DFT results

With BLYP, we obtain for rock-salt SnP (Fm-3m) (remark: doubtful) a mean Fermi velocity of 13.53 10⁵ m/s. Calculations on MnCoAlSi (No. 216) with optB88-vdW yield a mean Fermi velocity of 3.287 10⁵ m/s, a shear modulus (Hill average) of 110.3 GPa, a Young's modulus (Hill average) of 280.6 GPa, an elastic constant C11 of 343.5 GPa, an elastic constant C12 of 136.0 GPa and an elastic constant C44 of 114.9 GPa. With SCAN, we obtain for NbWMo (No. 156) (-2% biaxial strain in the (0001) plane) a mean Fermi velocity of 7.766 10⁵ m/s, an energy relative to the unstrained cell of 12.00 meV/atom and a mean in-plane stress, positive in tension of -5.988 GPa. With PBE, we obtain for HfZrCSe (No. 160) (-2.4% biaxial strain in the (0001) plane) (remark: doubtful) a mean Fermi velocity of 5.188 10⁵ m/s. Calculations on CuIn (P-6m2) with LAK (remark: doubtful) yield a mean Fermi velocity of 10.41 10⁵ m/s. With LDA, we obtain for Ag2CuSn (No. 156) a mean Fermi velocity of 9.469 10⁵ m/s. Calculations on WC-type vanadium nitride with RPBE yield a mean Fermi velocity of 2.408 10⁵ m/s. With rSCAN, we obtain for AuCu3-type YIn3 (remark: doubtful) a mean Fermi velocity of 6.744 10⁵ m/s. With PW91, we obtain for 4H-Au (P63/mmc) (+1.5% uniaxial strain along [0001], other dimensions held) a mean Fermi velocity of 13.07 10⁵ m/s. With PBE, we obtain for HfVN2 (No. 187) (remark: doubtful) a mean Fermi velocity of 3.167 10⁵ m/s. Calculations on RuCoNiAl (No. 216) with PBE yield a mean Fermi velocity of 1.928 10⁵ m/s, a largest spin moment on one atom of 1.102 μB, a Drude plasma energy (mean over directions) of 3.236 eV and a resistivity times mean free path, ρλ (mean over directions) of 11.67 10⁻¹⁶ Ω m². With LAK, we obtain for HfN (P63/mmc) (remark: doubtful) a mean Fermi velocity of 5.205 10⁵ m/s. Calculations on TaWCN (No. 156) with PBE (remark: doubtful) yield a mean Fermi velocity of 4.267 10⁵ m/s. With LDA (VWN), we obtain for HfTiSi2 (No. 65) (remark: doubtful) a mean Fermi velocity of 3.921 10⁵ m/s. With r2SCAN, we obtain for L12 Pt3Ga (remark: doubtful) a mean Fermi velocity of 3.684 10⁵ m/s. With r2SCAN, we obtain for hexagonal nickel(II) telluride a mean Fermi velocity of 5.071 10⁵ m/s. With PBE, we obtain for SnVGe2 (No. 25) (remark: doubtful) a mean Fermi velocity of 2.387 10⁵ m/s. Calculations on VTiSi2 (No. 65) with PBE (remark: doubtful) yield a mean Fermi velocity of 3.254 10⁵ m/s. With LAK, we obtain for hcp platinum (No. 194) (+4.5% biaxial strain in the (0001) plane) a mean Fermi velocity of 2.702 10⁵ m/s, an energy relative to the unstrained cell of 52.07 meV/atom and a mean in-plane stress, positive in tension of 7.499 GPa. With rSCAN, we obtain for manganese telluride (No. 194) (at 6 GPa) a mean Fermi velocity of 3.756 10⁵ m/s and a largest spin moment on one atom of 3.670 μB. In experiments on MnTe (P63/mmc) at ambient pressure, the ordered moment is 4.62 μB (single crystal, for Mn, 2 K, single-crystal neutron diffraction). With r2SCAN, we obtain for L10 NiCu (-2.4% biaxial strain in the (001) plane) a mean Fermi velocity of 3.448 10⁵ m/s, an energy relative to the unstrained cell of 8.270 meV/atom and a mean in-plane stress, positive in tension of -5.798 GPa. With PBE, we obtain for NiAg (No. 187) a mean Fermi velocity of 2.866 10⁵ m/s and a largest spin moment on one atom of 0.233 μB. With LDA, we obtain for SmGd (No. 194) (remark: doubtful) a mean Fermi velocity of 1.223 10⁵ m/s. With rSCAN, we obtain for CuAl3 (Pm-3m) (remark: doubtful) a mean Fermi velocity of 13.41 10⁵ m/s.